Calculated properties

Compound & Space group & Case & Theory & Result & measured \\
\hline
LiSbSe2 & - & ultrathin sheet, under an in-plane biaxial strain of +2% & PBE & lowest Γ-point phonon frequency excluding acoustic modes (imaginary reported as negative) -88.70 cm-1 & - \\
SnSi4C5 & P3m1 & - & LDA & lowest Γ-point phonon frequency excluding acoustic modes (imaginary reported as negative) 110.9 cm-1 & - \\
AlLiO2 & Cmmm & with the lattice vectors of LiGaO2 & PBE & lowest Γ-point phonon frequency excluding acoustic modes (imaginary reported as negative) 121.1 cm-1 & - \\
In2PSb & R3m & - & revPBE+D3(BJ) & lowest Γ-point phonon frequency excluding acoustic modes (imaginary reported as negative) 35.14 cm-1 & - \\
Ga3Zr & Pm-3m & - & LDA & lowest Γ-point phonon frequency excluding acoustic modes (imaginary reported as negative) 123.6 cm-1 & - \\
AlNaSi & P4/nmm & +0.75% [001] uniaxial strain & PBEsol & lowest Γ-point phonon frequency excluding acoustic modes (imaginary reported as negative) 107.1 cm-1 & - \\
GaInAsSb & P3m1 & - & LDA & lowest Γ-point phonon frequency excluding acoustic modes (imaginary reported as negative) 34.38 cm-1 & - \\
Mg2Sb & Fm-3m & - & PET-OMAD-S (machine-learned potential) & lowest Γ-point phonon frequency excluding acoustic modes (imaginary reported as negative) 167.6 cm-1 & - \\
HfSTe & - & ultrathin sheet, under an in-plane biaxial strain of +2.25% & PBE & lowest Γ-point phonon frequency excluding acoustic modes (imaginary reported as negative) 73.99 cm-1 & - \\
ScMgTe2I & I-4m2 & - & PBEsol & lowest Γ-point phonon frequency excluding acoustic modes (imaginary reported as negative) -25.04 cm-1 & - \\
wurtz-stannite SnCdLi2S4 & - & under biaxial strain of +1.2% in the (001) plane & PBEsol & lowest Γ-point phonon frequency excluding acoustic modes (imaginary reported as negative) 42.08 cm-1; one-third of the trace of the high-frequency dielectric tensor 5.123; long-wavelength refractive index n∞ averaged over polarisation directions 2.263 & - \\
CuPt-ordered InGaP2 & R3m & - & r²SCAN & lowest Γ-point phonon frequency excluding acoustic modes (imaginary reported as negative) 67.77 cm-1 & - \\
TiSiC2 & P3m1 & - & r²SCAN & lowest Γ-point phonon frequency excluding acoustic modes (imaginary reported as negative) 206.3 cm-1 & - \\
WNbSi4 & Cmmm & - & MACE-MPA-0 (machine-learned potential) & lowest Γ-point phonon frequency excluding acoustic modes (imaginary reported as negative) 149.1 cm-1 & - \\
Ti2BiNaO6 & P4mm & - & PBE & lowest Γ-point phonon frequency excluding acoustic modes (imaginary reported as negative) 82.19 cm-1; one-third of the trace of the high-frequency dielectric tensor 5.197; long-wavelength refractive index n∞ averaged over polarisation directions 2.280; linear birefringence (e-ray index minus o-ray index) -0.091 & Ti2BiNaO6 (alloy, R3c): refractive index 2.321 (film, transmission fringes) \\
NbScO4 & Pmn2_1 & - & MACE-MPA-0 (machine-learned potential) & lowest Γ-point phonon frequency excluding acoustic modes (imaginary reported as negative) 77.44 cm-1 & - \\
VTiHfN3 & I4mm & - & MACE-MPA-0 (machine-learned potential) & lowest Γ-point phonon frequency excluding acoustic modes (imaginary reported as negative) 118.0 cm-1 & - \\
Ge3Si3P8 & C2 & - & PET-MAD-S 1.6 (machine-learned potential) & lowest Γ-point phonon frequency excluding acoustic modes (imaginary reported as negative) 92.42 cm-1 & - \\
In2NiCo & P4/mmm & - & MACE-MPA-0 (machine-learned potential) & lowest Γ-point phonon frequency excluding acoustic modes (imaginary reported as negative) 102.2 cm-1 & - \\
CoFeMn2 & Pmm2 & - & MEAM (force field) & lowest Γ-point phonon frequency excluding acoustic modes (imaginary reported as negative) 111.8 cm-1 & - \\
Al4TeSe2S & - & ultrathin sheet, under an in-plane biaxial strain of +3% & CHGNet 0.3.0+D3(BJ) (machine-learned potential) & lowest Γ-point phonon frequency excluding acoustic modes (imaginary reported as negative) -36.16 cm-1 & - \\
3C-SiC & - & +2.4% strain along [001], no Poisson relaxation & PBEsol & lowest Γ-point phonon frequency excluding acoustic modes (imaginary reported as negative) 763.8 cm-1; one-third of the trace of the high-frequency dielectric tensor 7.145; long-wavelength refractive index n∞ averaged over polarisation directions 2.673; linear birefringence (e-ray index minus o-ray index) 0.021 & unstrained SiC (3C, F-43m): electronic permittivity 6.52; unstrained SiC (6-layer polytype, P63mc): size of the birefringence 0.043 (at 589 nm, Thibault's sodium-light value); unstrained SiC (cubic, F-43m): refractive index 2.7104 (at 467 nm, 300 K, high purity, defect free) \\
HfMoN2 & P3m1 & - & MACE-MPA-0 (machine-learned potential) & lowest Γ-point phonon frequency excluding acoustic modes (imaginary reported as negative) 54.88 cm-1 & - \\
FeSi-type CoSi & - & -1% [001] uniaxial strain & GFN1-xTB (tight binding) & lowest Γ-point phonon frequency excluding acoustic modes (imaginary reported as negative) 166.6 cm-1 & - \\
BSnN2Cl & I-4m2 & - & PBEsol & lowest Γ-point phonon frequency excluding acoustic modes (imaginary reported as negative) 162.6 cm-1; one-third of the trace of the high-frequency dielectric tensor 6.652; long-wavelength refractive index n∞ averaged over polarisation directions 2.579 & - \\
GaInN2 & P-4m2 & at 1.5 GPa & r2SCAN+rVV10 & lowest Γ-point phonon frequency excluding acoustic modes (imaginary reported as negative) 149.9 cm-1 & - \\
Zr8O13 & R-3 & - & MACE-MPA-0 (machine-learned potential) & lowest Γ-point phonon frequency excluding acoustic modes (imaginary reported as negative) 76.99 cm-1 & - \\
VWF6Cl2 & Fm-3m & - & PET-OMat-S (machine-learned potential) & lowest Γ-point phonon frequency excluding acoustic modes (imaginary reported as negative) 41.74 cm-1 & - \\
Mo2Ni & Fm-3m & - & PET-OMat-S (machine-learned potential) & lowest Γ-point phonon frequency excluding acoustic modes (imaginary reported as negative) 162.6 cm-1 & - \\
TiAg2Cs2Se4 & P4_2/mcm & with the lattice vectors of Cs2Ag2TiS4 & PBEsol & lowest Γ-point phonon frequency excluding acoustic modes (imaginary reported as negative) 38.64 cm-1; one-third of the trace of the high-frequency dielectric tensor 6.258; long-wavelength refractive index n∞ averaged over polarisation directions 2.502 & - \\
2H-CrSe2 & - & - & LDA & lowest Γ-point phonon frequency excluding acoustic modes (imaginary reported as negative) 27.22 cm-1 & - \\
GaAgY2 & P4/mmm & - & PET-OMat-S (machine-learned potential) & lowest Γ-point phonon frequency excluding acoustic modes (imaginary reported as negative) 89.85 cm-1 & - \\